PtPdRu₆Si₄ (Pm) by HSE (remark: doubtful: it includes the strain energy of another functional's geometry) -> enthalpy of formation -0.57 eV atom⁻¹
Lu2Si2O7 (C2/m) by r2SCAN+rVV10+SOC -> CBM effective mass 0.48 m0
IrIn₆O₁₂ (R3̄), +1% uniaxial strain along [0001] by r²SCAN -> strain energy Es 0.631 meV/atom, σ_uniaxial (tensile > 0) 1.826 GPa
Ni2O3 (Ia-3) by OFR2 -> density of states within about 0.4 eV of the Fermi energy 0.465 states/eV per atom, spin polarization near the Fermi level 39.87 %, maximum local spin moment 0.831 Bohr magnetons
Mo₂S₂SeTe (P2₁/m) by BEEF-vdW -> calculated bandgap energy 0.00 eV
GeSi₈C₃ (P3m1) by GGA-PBEsol -> enthalpy of formation 0.34 eV atom⁻¹
H4NiNBr3 (P63) by r²SCAN -> net magnetic moment μ 0.22 μB per atom
Al2GeS (I-42d), at 4 GPa by PBEsol+D3(BJ) -> calculated bandgap energy 0.98 eV
La₅Cu₄Al (P4/mmm) by PET-OMat-S (machine-learned potential) -> enthalpy of formation -0.18 eV atom⁻¹
ScTiPd₆ (P4/mmm), -2% biaxial strain in the (001) plane by r²SCAN -> lattice constant a 3.859 angstrom, c lattice constant 8.067 angstrom, ρ_calc 10.11 g/cm3, average distance from each atom to its closest neighbor 2.729 angstrom, shortest Ti nearest-neighbour distance 2.729 angstrom, largest Ti–ligand distance in the first coordination shell 2.745 angstrom
Co2B (I4/mcm), no spin by RPA@PBEsol (remark: doubtful: it includes the strain energy of another functional's geometry) -> energy relative to the ferromagnetically initialized state 85.01 meV per Co atom
L12 PdCu3 (Pm-3m), -1% uniaxial strain along [111] by vdW-DF2 -> density of states within about 0.2 eV of the Fermi energy 0.366 states/eV per atom, Fermi velocity averaged over the Fermi surface 7.207 10⁵ m/s, strain energy Es 0.584 meV/atom, σ_uniaxial (tensile > 0) -1.272 GPa
MgZrF₆ (P4/mmm), P4/mmm order with 33% unlike pairs by AM05 (remark: doubtful: it includes the strain energy of another functional's geometry) -> total energy with respect to the Fm3̄m-ordered phase 273.7 meV/atom
Zr₅Ti₃Co₂Ag₆ (I4mm), at 5 GPa by r²SCAN (remark: doubtful) -> net magnetic moment μ 0.31 μB per atom
Ag₃AuCd₂O₈ (P1̄) by HSE -> calculated smallest direct gap 2.136 eV
MgSnZn₂O₄ (P2/m) by PBEsol+D3(BJ) -> calculated smallest direct gap 1.392 eV
RuRhNiAg (Cmm2), on the lattice of RuRhNiCu by HSE -> density of states within about 0.2 eV of the Fermi energy 0.654 states/eV per atom, Fermi velocity averaged over the Fermi surface 5.397 10⁵ m/s
Ag₄Fe₂Sn₂Se₇S (Pm), at 4 GPa by OFR2 -> maximum local spin moment 3.159 Bohr magnetons
Lu₄CGa₂ (I4/mmm) by HSE -> minimum optical phonon frequency ω_min at the Γ point (imaginary modes negative) 73.99 1/cm
C3NH5Cl, sheet by HSE (remark: doubtful: two programs disagree under PBEsol) -> lattice constant a 5.265 angstrom
In₄AlP₄Sb (Imm2), +1.5% biaxial strain in the (001) plane by HSE -> calculated smallest direct gap 0.991 eV, optical transition energy (median) 4.527 eV
CaMnSb₂ (P4/nmm) by PBEsol+DMFT -> highest long-lived on-site d-electron moment in the paramagnetic (PM) phase 4.660 Bohr magnetons, highest instantaneous on-site magnetic moment of the d electrons 4.699 Bohr magnetons
Nb₂SnSSe₅ (P3m1) by rev-vdW-DF2 -> enthalpy of formation -0.67 eV atom⁻¹
Ga3Se2S (P3m1) by PBE0-1/3 -> calculated smallest direct gap 3.118 eV
Cu₂GaAlO₄ (P3̄m1), -0.8% biaxial strain in the (0001) plane by r²SCAN -> out-of-plane strain ε⊥ for the (0001) orientation 0.291 %
RuSb (Pnma), +2.4% biaxial strain in the (010) plane, other dimensions held by r²SCAN -> calculated bandgap energy 0.00 eV; vs experiment: unstrained RuSb (Pnma): band gap = 0 eV (a metal, no gap)
TiRe₂S₄Se₂ (P3m1), at 2 GPa by optB88-vdW -> density of states within about 0.2 eV of the Fermi energy 0.632 states/eV per atom
Bi2CF2 (P-3m1), on the lattice of Y2CF2 by GGA-PBEsol -> stiffness matrix element C44 70.11 GPa, Poisson's ratio νH in the Hill approximation 0.388, longitudinal sound speed in the polycrystalline material 4.740 km/s, isotropic aggregate VS 2.026 km/s, Debye temperature from elastic wave velocities 280.1 K
GaBPAs (R3m), -1.2% biaxial strain in the (0001) plane by BEEF-vdW -> minimum optical phonon frequency ω_min at the Γ point (imaginary modes negative) 99.85 1/cm
ordered Sn₀.₄Ge₀.₆Se (Immm), -1.5% biaxial strain in the (001) plane by r²SCAN -> lattice constant a 4.011 angstrom, lattice parameter b 5.710 angstrom, c lattice constant 20.71 angstrom, ρ_calc 5.952 g/cm3, average distance from each atom to its closest neighbor 2.822 angstrom, shortest Ge nearest-neighbour distance 2.804 angstrom
SnMg₅Se₄Te₂ (P3m1) by r²SCAN -> hole eff. mass (directional harmonic avg.) 1.903 m0
FePd₈Cu₂ (C2/m), -1% biaxial strain in the (001) plane by r²SCAN -> density of states within about 0.4 eV of the Fermi energy 0.805 states/eV per atom, spin polarization near the Fermi level -28.00 %, maximum local spin moment 3.621 Bohr magnetons, strain energy Es 2.402 meV/atom, half-trace of the in-plane stress tensor (compression negative) -2.642 GPa